Calculated properties

crystal; space group; case; theory; remark; net magnetic moment [μB/atom]; measured
trigonal Fe₇Co₂; P3̄m1; +1.5% biaxial strain in the (0001) plane; HSEsol; -; 2.58; -
trigonal Co₂Cu₇; P3̄1m; -; DFT (PBEsol); -; 0.31; -
Sc4TiCd5; P4/mmm; -; WC; -; 0.13; -
MgV2P2O10; C2/m; +1% uniaxial strain along [010]; hybrid DFT (HSE06); -; 0.13; -
orthorhombic TiCr₂NbO₈; C222; -; DFT (r2SCAN); -; 0.42; -
cubic VMnFeGa; F4̄3m; -; WC; -; 0.23; VMnFeGa (alloy, disordered L2_1-type Heusler, Fe/Mn mixed 50:50, Fm-3m): saturation moment per atom 0.23 μB (5 K, isothermal magnetization)
tetragonal MnRu₂Al₃; P4/mmm; on the lattice of MnFe2Al3; hybrid DFT (HSE06); doubtful: a control may not isolate what it is meant to, or may not be quite as described; 0.59; -
Pu2O2S; P-3m1; +2.4% uniaxial strain along [0001], other dimensions held; DFT (r2SCAN); -; 2.00; -